Simulation summary

Calculations on the (20-21) surface of Y3Ni2RuAl3 (P-62m) (no spin) with DFT (r2SCAN) yield a γ_surf of 1.42 J/m2.
With DFT (r2SCAN), we obtain for Er2RuIr(112) surface (P4/mmm) a γ_surf of 1.88 J/m2.
With r2SCAN+rVV10, we obtain for a film of Re (0001) on Sn-ended Zr2SnC (0001) a work of interfacial separation per unit area of 3.50 J/m2, a work of adhesion (capped at twice the metal surface energy) of 3.50 J/m2, a Young–Dupré contact angle of 84.8 degrees and an interface spacing of 2.36 Å.
With HSE06+SOC, we obtain for the interface of Si0.8125Ge0.1875 with Ge, coherently strained to (001)-oriented Si a conduction band offset of Ge with respect to Si0.8125Ge0.1875 of 0.337 eV, a valence band offset of Si0.8125Ge0.1875 with respect to Ge of -0.863 eV, a computed band gap E_g of Si0.8125Ge0.1875 of 0.980 eV and a computed band gap E_g of Ge of 0.455 eV.
Calculations on NaY13Mg4Zr2Os2Rh18 (P4/mmm) with DFT (r2SCAN) yield a D_calc of 8.25 g cm⁻³, a ΔE vs. competing phases of 107 meV/atom, an E_coh of 5.35 eV/atom and a Fermi-level density of states of 0.33 per eV per atom.
Calculations on L10 CoNi (P4/mmm) with DFT (r2SCAN) yield a magnetic moment per atom of 1.29 Bohr magnetons per atom. Experimentally, Co0.5Ni0.5 (alloy, Fm-3m) has a saturation moment per atom of 1.14 μB.
With r2SCAN+rVV10 with HSE06 band edges, we obtain for BaO (100) [Fm-3m]/Bi2TeO6 (010) [Cmce] a valence band offset of BaO with respect to Bi2TeO6 of 0.965 eV and a conduction band offset of BaO with respect to Bi2TeO6 of 1.23 eV.
With r2SCAN+rVV10, we obtain for Pnnm CaCl2(010) on P4/nmm SrHCl(001) an interface separation energy of 0.445 J/m2, a shortest interatomic distance across the interface of 2.83 Å and a dipole-induced potential shift at the interface of 0.759 eV.
With r2SCAN+rVV10 with HSE06 band edges, we obtain for CaO (100) [Fm-3m]/GeAsSe (001) [Pnna] a valence band offset of CaO with respect to GeAsSe of 0.351 eV and a conduction band offset of CaO with respect to GeAsSe of 3.39 eV.
Calculations on zinc blende GaAs (F-43m) with DFT (r2SCAN) yield a volume of 22.7 A^3/atom. Experiment gives it a volume of 22.59 Å³/atom (diffraction).
With r2SCAN+rVV10, we obtain for ZrO2 (100) [P42/nmc] with a TiW (110) [Fd-3m] [bcc (110)] overlayer a shortest interatomic distance across the interface of 1.99 Å and a dipole-induced potential shift at the interface of 2.25 eV.
With r2SCAN+rVV10 with HSE06 band edges, we obtain for CaF2 (111) [Fm-3m]/PtS (101) [P42/mmc] a valence band offset of CaF2 with respect to PtS of -4.23 eV and a conduction band offset of CaF2 with respect to PtS of 3.70 eV.